We ran DFT-PBE on dolomite CaMg(CO3)2 in R-3 and found that its average volume per atom is 11 Å^3/atom. In experiments on it, the volume is 10.69 Å³/atom (diffraction).
When GdPd₃ in Pm3̄m is calculated with PET-OMat (a learned potential that was trained on PBE), at its own relaxed structure and not DFT's, the formation enthalpy is -0.8 eV/atom. Experimentally, it has a formation enthalpy of -319 kJ/mol, or -0.826 eV/atom (powder, direct synthesis calorimetry).
When cubic perovskite KMnF3 in Pm-3m is calculated with vdW-DF-cx, the unit-cell parameter a is 4.191 Å. In experiments on it, a = 4.186 Å.
When Na₂In₂SiS₆ in Cc (on the r2SCAN structure) is calculated with QSGW, the theoretical minimum direct band gap is 4.84 eV. Measurements on it find a band gap of 3.27 eV (monoclinic).
We ran revPBE+D3 on Cr₅Ge₃ in I4/mcm and found that its formation enthalpy is -0.1 eV/atom.
We ran DFT (LDA) on ZnWO₄ in P2/c and found that its unit-cell parameter a is 4.606 Å, its lattice parameter b is 5.642 Å, its unit-cell parameter c is 4.867 Å and its lattice angle β is 90.37 degrees. In the lab, it shows a = 4.684, b = 5.71, c = 4.922 Å (monoclinic wolframite, powder, diffraction, on the paper's own axes).
We ran vdW-DF-cx on delafossite AgInO2 in R-3m and found that its unit-cell parameter a is 3.283 Å and its unit-cell parameter c is 18.922 Å. In the lab, it shows a = 3.277, c = 18.878 Å (diffraction).
We ran r2SCAN+rVV10 on orthorhombic OsB2 in Pmmn and found that its binding energy per atom relative to free atoms is 7.29 eV/atom.
We ran optB88-vdW on Fe₂(SeO₃)₃ in P6₃/m and found that its formation enthalpy is -1.0 eV/atom. Experimentally, Fe2(SeO3)3 (phase not stated) has a formation enthalpy of -1706.2 kJ/mol (298 K).
We ran PBE+D3 on GaNb4S8 in F-43m and found that its magnetic moment per atom is 0.0 Bohr magnetons per atom.
When CsCl-type YAu is calculated with HSE06+D3, the unit-cell parameter a is 3.528 Å. Experimentally, it has a = 3.559 Å (diffraction).
When double perovskite Ca₃WO₆ is calculated with rev-vdW-DF2, the formation enthalpy is -3.0 eV/atom. When it is measured, the formation enthalpy is -2930.5 kJ/mol, or -3.0372 eV/atom (298 K).
When BiTaO₄ in Pnna is calculated with B3LYP, the average volume per atom is 14 Å^3/atom. When BiTaO4 (Pnna) is measured, the volume is 13.72 Å³/atom (diffraction).
We ran HSEsol on chalcopyrite ZnSiP₂ and found that its ε∞ is 9.00. In experiments on it, the electronic permittivity is 9.4 (in the basal plane).
When spinel MnCr2S4 in Fd-3m is calculated with PBE+D3 (remark: D3 may have made this false), the average volume per atom is 18 Å^3/atom. In the lab, MnCr2S4 (Fd-3m) shows a volume of 18.45 Å³/atom (diffraction).
When cubic KNbO₃ is calculated with r2SCAN+D4, the isotropic shear modulus is 127 GPa, the E (polycrystalline average) is 313 GPa, the ν_iso is 0.236, the elastic tensor component C11 is 431 GPa, the elastic tensor component C12 is 80.8 GPa and the elastic tensor component C13 is 80.8 GPa. Experiment gives KNbO3 (Pm-3m) a C11 of 255 GPa (cubic perovskite) and a C12 of 80 GPa (cubic perovskite).